DFT results

Task: estimate the PBEsol result for a neutral Zn antisite on the Au site (Zn_Au) in BaAuZnIn in R3m, rhombohedral (32 atoms per supercell, pure elements as reference).
Answer: formation energy 0.9 eV

Q: What does SevenNet-l3i5 (machine-learned potential) give for a CaMgZn₂Al(1 0 0) slab in I4̄m2, tetragonal (12.6 Å thick film)?
A: The surface energy per unit area is 0.7 J m⁻².

Q: What does TASK give for a NiCu₄Al₅(1 0 1) slab in P4/mmm, tetragonal (11.6 Å thick film)?
A: The density of electronic states g(E) within roughly 0.2 eV on either side of the Fermi level is 0.270 states/eV per atom.

Task: estimate the SevenNet-l3i5 (machine-learned potential) result for a neutral Sc vacancy (V_Sc) in Sc₂Pd₂Ag in P4/mbm, tetragonal (30 atoms per supercell, pure elements as reference).
Answer: formation energy 2.4 eV

Q: What does HISS give for a Ga₄GeSb₂Te(1 0 0) slab in I4̄2m, tetragonal (6.0 Å thick film)?
A: The calculated E_g (direct) is 0.815 eV.

Q: What does N12 give for a neutral Ni vacancy in PdNi2S4 in I41/amd (28-atom cell, from the pure elements) (remark: doubtful: it includes the strain energy of another functional's geometry)?
A: The formation energy is 2.8 eV.

Q: What does PBEsol give for CaNiCuSi₂ in I4̄m2, tetragonal?
A: The density of electronic states g(E) within roughly 0.4 eV on either side of the Fermi level is 0.478 states/eV per atom.

Task: estimate the AM05 result for a Sc₂PdAg(1 1 0) slab in Fm3̄m, cubic (9.4 Å thick film).
Answer: work function φ 2.9 eV

Task: estimate the PBEsol result for potassium-site rubidium in Bi$_2$KNbO$_6$ in C2/c, no. 15 (1 in every 4 substituted).
Answer: unit cell dimension a 10.78 Å, b lattice parameter 10.09 Å, cell length c 6.256 Å, average distance from the dopant site to its 6 nearest neighbors 2.853 Å and atomic volume change ΔΩ/Ω_0 0.829 %

Q: What does rev-vdW-DF2 give for a Ru₃CuAl₂(101̄0) slab in P3̄m1, trigonal (14.5 Å thick film)?
A: The calculated band gap is 0.0 eV.

Q: What does r²SCAN give for a neutral Ca vacancy (V_Ca) in CaLaCuTe₃ in Cmcm, orthorhombic (36 atoms per supercell)?
A: The calculated widest band gap in the vicinity of the Fermi level is 1.109 eV and the calculated energy of the lowest unoccupied state relative to the highest occupied state is 0.000 eV.

Task: estimate the r²SCAN result for a VW₂CN₂(112̄0) slab in P6̄m2, hexagonal (8.5 Å thick film).
Answer: density of electronic states g(E) within roughly 0.2 eV on either side of the Fermi level 0.430 states/eV per atom

Q: What does r²SCAN give for alpha-TiPt?
A: The unit cell dimension a is 4.607 Å, the b lattice parameter is 2.764 Å and the cell length c is 4.853 Å.
Measurements on TiPt (Pmma) find a = 4.55 Å (powder, X-ray diffraction, on the paper's own axes).

Task: estimate the r²SCAN result for O-site N (N_O) (site 7 of 9) in TiNbO₄ in Cm, monoclinic (doped with 4.17% nitrogen).
Answer: unit cell dimension a 8.944 Å, b lattice parameter 6.707 Å, cell length c 7.276 Å, average distance from the dopant site to its 3 nearest neighbors 1.983 Å and atomic volume change ΔΩ/Ω_0 0.334 %

Q: What does r²SCAN give for Cu-site Mn (Mn_Cu) (site 3 of 3) in Ca₂Cu₄AlGe₃ in C222, orthorhombic (1 in every 12 substituted)?
A: The unit cell dimension a is 5.749 Å, the b lattice parameter is 5.754 Å, the cell length c is 10.47 Å, the average distance from the dopant site to its 5 nearest neighbors is 2.533 Å and the atomic volume change ΔΩ/Ω_0 is 1.362 %.

Task: estimate the PBEsol result for Ag substituting for Pb in PbSn2S3 in P-3m1 (1 in 4) (remark: doubtful).
Answer: ΔE_sub 1.2 eV

Task: estimate the MS-B86bl result for a neutral Co antisite on the Fe site (Co_Fe) (site 1 of 2) in Fe₃Co₄ in I4/mmm, tetragonal (iron-rich, 35 atoms/cell) (remark: doubtful: it includes the strain energy of another functional's geometry).
Answer: formation energy 0.8 eV

Task: estimate the HSE06 result for Cu₄Al₄S₄TeSe₃ in Pm, monoclinic.
Answer: theoretical density 4.243 g/cm^3, mean NN distance 2.329 Å, unit cell dimension a 6.704 Å, b lattice parameter 7.820 Å, cell length c 6.742 Å and ∠(a, c) of the conventional cell 108.8 °

Task: estimate the HSE06 result for a neutral S vacancy (next to 3 Mg and 1 Zn) in Mg2CdZn3S6 in Cm (48-atom cell).
Answer: calculated widest band gap in the vicinity of the Fermi level 2.804 eV and calculated energy of the lowest unoccupied state relative to the highest occupied state 2.804 eV

Q: What does r²SCAN give for a neutral Fe vacancy (V_Fe) in NaFeGe₂O₆ in C2/c, monoclinic (40 atoms per supercell) (remark: not the ground state)?
A: The mean outward relaxation of the nearest neighbours around the defect is 0.126 Å and the largest host-atom relaxation distance is 0.821 Å.

Q: What does B3PW91 give for Mg-site In (In_Mg) (site 2 of 2) in Mg₂ZnSn₅O₈ in Pmm2, orthorhombic (1 in every 4 substituted) (remark: doubtful)?
A: The net spin magnetic moment per cell is 0.250 μ_B and the largest atomic spin magnetic moment is 0.021 μ_B.

Task: estimate the HSE06+D3(BJ) result for As substituting for S (site 3 of 7) in TaMo3S7Se in P3m1 (1 in 28).
Answer: ΔE_sub 2.6 eV

Q: What does HSE06 give for S substituting for Se in CaSeO4 in Cmce (1 in 4)?
A: The calculated widest band gap in the vicinity of the Fermi level is 5.968 eV and the calculated energy of the lowest unoccupied state relative to the highest occupied state is 5.968 eV.

Q: What does r²SCAN give for SrMgAg in P4/nmm, tetragonal?
A: The density of electronic states g(E) within roughly 0.2 eV on either side of the Fermi level is 0.651 states/eV per atom.